First-principles data

Calculations on Cl4NNa2Re (space group Imm2) with HSE yield a theoretical band gap Eg of 2.1 eV.
With HSE, we obtain for GeI2 (space group Pnma) a theoretical band gap Eg of 2.4 eV. In the lab, GeI2 (P-3m1) shows a band gap of 2.59 eV (optical measurement).